DFT results

## Ti2ScKO6 [I-42m]
SevenNet-0 (machine-learned potential) results
V/N: 11.3 Å³/atom

## LaCuOSe (lanthanum copper oxyselenide) [P4/nmm], -2.4% biaxial strain parallel to (001)
MACE-MPA-0+D3(BJ) (machine-learned potential) results
V/N: 17.3 Å³/atom
experimental value: unstrained LaCuOSe (P4/nmm): volume 18.19 Å³/atom (diffraction)

## BaSrTi2O6 (BST 50/50) [P4/mmm], under an applied pressure of 12 GPa
GGA-PBE results
V/N: 11.9 Å³/atom

## NiY3Ge2 [Pnma]
GGA-PBE results
V/N: 22.4 Å³/atom

## AcH2 (actinium dihydride) [Fm-3m], uniaxially strained by -0.75% along [111]
r²SCAN results
V/N: 17.2 Å³/atom

## SnPbBr6 [R3]
PET-OMat-S+D3(BJ) (machine-learned potential) results
V/N: 34.1 Å³/atom

## Mg4CdZnO6 [P2/m], at 16 GPa
GGA-PBEsol results
V/N: 9.3 Å³/atom

## LiZnNbO4 (lithium zinc niobate) [P4_122], uniaxially strained by +1.6% along [001]
PET-OMAD-S (machine-learned potential) results
V/N: 11.0 Å³/atom
experimental value: unstrained LiZnNbO4 (P4322): volume 11.09 Å³/atom (diffraction)

## SnSiGe2 [R3m]
GGA-PBEsol results
V/N: 24.8 Å³/atom

## Fe3Ni2 [P4/mmm], -2% biaxial strain in the (001) plane
PET-OMat-S (machine-learned potential) results
V/N: 11.1 Å³/atom

## GaTi6Sb [P-6m2], under an applied pressure of 10 GPa
GGA-PBE results
V/N: 15.9 Å³/atom

## SnBi [I-4m2], +3.6% biaxial strain in the (100) plane
r²SCAN results
V/N: 31.6 Å³/atom

## AlIn [R-3m]
PET-MAD-S 1.6 (machine-learned potential) results
V/N: 20.9 Å³/atom

## CdHg2Te3 [C2], +1.5% uniaxial strain along [100]
LDA results
V/N: 29.3 Å³/atom

## VNb2Ta2N5 [C2/m], under an applied pressure of 3 GPa
GGA-PBEsol results
V/N: 10.1 Å³/atom

## Zn4MgO5 [I-4m2]
r²SCAN results
V/N: 11.8 Å³/atom

## InGa3Tl2P6 [P-4m2]
GGA-PBEsol results
V/N: 23.1 Å³/atom

## Ti2SiTe6 [C2/m], -1% biaxial strain parallel to (001)
PBE+D3(BJ) results
V/N: 25.3 Å³/atom

## CdSrS2O8 [Amm2]
PBEsol+D3(BJ) results
V/N: 13.0 Å³/atom

## fcc iridium
GFN1-xTB (tight binding) results
V/N: 15.3 Å³/atom
experimental value: volume 14.15 Å³/atom (diffraction)

## Pd2SrAs2 [I4/mmm]
GGA-PBE results
V/N: 20.4 Å³/atom

## Co2MoHfSi2 [Pmc2_1]
GGA-PBE results
V/N: 13.5 Å³/atom

## Al4N3F3 [C2], +2% biaxial strain parallel to (001)
GGA-PBE results
V/N: 10.3 Å³/atom

## BiInCu4 [P-6m2], under an applied pressure of 12 GPa
r²SCAN results
V/N: 15.0 Å³/atom

## B4AlSbAs4 [Cm]
GGA-PBE results
V/N: 16.6 Å³/atom

## AlGaP2 [P3m1]
r²SCAN results
V/N: 20.4 Å³/atom

## cubic perovskite lanthanum aluminium oxide
optB88-vdW results
V/N: 11.1 Å³/atom
experimental value: volume 11.11 Å³/atom (diffraction)

## Ti4CaSrBa2O12 [I4/mmm], -2% biaxial strain parallel to (110)
rigid-ion Morse (force field) results
V/N: 12.1 Å³/atom

## Zn2As3I [C2/c], uniaxially strained by +1.5% along [010]
PBE+D3 results
V/N: 23.9 Å³/atom

## In2PAs [P-4m2], +0.75% biaxial strain parallel to (001)
LDA results
V/N: 26.4 Å³/atom

## MnCd3Te4 [Pmm2], +4.5% biaxial strain parallel to (001)
r²SCAN results
V/N: 35.0 Å³/atom

## NiPtCoFe [Pmmm]
LDA results
V/N: 11.6 Å³/atom